First-principles data

Q: What does DFT-LDA give for Fe in Fm-3m (at 7.5 GPa) (remark: doubtful)?
A: The theoretical bandgap is 0.0 eV.
Experimentally, Fe (Im-3m) at ambient pressure has a band gap of 0 eV (a metal, no gap).

Task: estimate the HSE result for KAuSe2 in P4/mbm.
Answer: theoretical bandgap 1.8 eV